{"formula": "KFe3F10", "sg": "#28", "xc": "r²SCAN", "magnetic moment per atom [μB per atom]": 0.00}
{"formula": "cristobalite-type boron arsenate", "sg": "#82", "case": "+1.5% biaxial strain in the (001) plane", "xc": "optB86b-vdW", "cell volume per atom [Å3/atom]": 11.6, "measured": "unstrained BAsO4 (I-4): volume 11.26 Å³/atom (diffraction)"}
{"formula": "ordered InP0.5Sb0.5", "sg": "#115", "xc": "LDA", "remark": "doubtful", "Hill shear modulus [GPa]": 24.71, "E_VRH [GPa]": 64.67, "elastic stiffness constant C11 [GPa]": 91.50, "elastic stiffness constant C12 [GPa]": 33.65, "elastic stiffness constant C13 [GPa]": 44.04, "elastic stiffness constant C33 [GPa]": 81.17}
{"formula": "In2GaAlO6", "sg": "P-6m2", "xc": "PBE+D3(BJ)", "θ_D from elastic constants [K]": 523.0}
{"formula": "PbGe3", "sg": "R3m", "xc": "LDA", "remark": "without LO-TO splitting", "top zone-centre optical mode [cm^-1]": 260}
{"formula": "TaNbO5", "sg": "#11", "case": "-1.2% uniaxial strain along [010]", "xc": "PBE0@PBE", "calculated energy band gap [eV]": 4.55}
{"formula": "MgHgTe10", "sg": "C2/m", "xc": "HSE06", "calculated energy band gap [eV]": 0.00}
{"formula": "Sr2ZrTaO6", "sg": "#123", "xc": "PBEsol", "density of states N(E) averaged over approximately E_F ± 0.2 eV [states/eV per atom]": 0.173}
{"formula": "ordered NiGe0.25Si0.75", "sg": "#4", "xc": "optB88-vdW", "calculated energy band gap [eV]": 0.00}
{"formula": "ordered Sn0.5Ge1.5SiN4", "sg": "#6", "case": "-1.5% uniaxial strain along [100]", "xc": "PBE", "mean lateral strain ε_lat [%]": 0.368}
{"formula": "face-centered cubic scandium", "xc": "PBEsol", "cell volume per atom [Å3/atom]": 23.6, "measured": "volume 23.41 Å³/atom (diffraction)"}
{"formula": "Sr2ZrTiO6", "sg": "Pmm2", "xc": "PBE", "lattice constant a [Å]": 4.060, "cell length b [Å]": 8.034, "lattice constant c [Å]": 4.179, "crystallographic density D_x [g/cm^3]": 4.999, "avg. NN distance r_NN [Å]": 2.094, "smallest separation between any titanium atom and another atom [Å]": 1.819}
{"formula": "alpha-cristobalite silicon dioxide", "sg": "#92", "case": "-1.5% uniaxial strain along [001], other dimensions held", "xc": "MACE-MPA-0+D3(BJ) (machine-learned potential)", "strain energy per atom [meV per atom]": 0.513, "applied uniaxial stress (σ > 0 for tension) [GPa]": -0.778}
{"formula": "YScAlN3", "sg": "#156", "xc": "PET-OMat-S (machine-learned potential)", "Hill shear modulus [GPa]": 105.8, "E_VRH [GPa]": 266.6, "elastic stiffness constant C11 [GPa]": 342.8, "elastic stiffness constant C12 [GPa]": 127.4, "elastic stiffness constant C13 [GPa]": 82.52, "elastic stiffness constant C33 [GPa]": 400.1}
{"formula": "ordered Ta0.5Nb0.5O2", "sg": "#14", "case": "-1.5% biaxial strain in the (010) plane", "xc": "MACE-MPA-0 (machine-learned potential)", "strain energy per atom [meV per atom]": 3.805, "⟨σ_∥⟩ (tension positive) [GPa]": -3.389}
{"formula": "RuCo3Si4", "sg": "#146", "xc": "WC", "remark": "doubtful: differences from other cells or methods may come from unequal k-meshes, smearings or other settings", "magnetic moment per atom [μB per atom]": 0.09}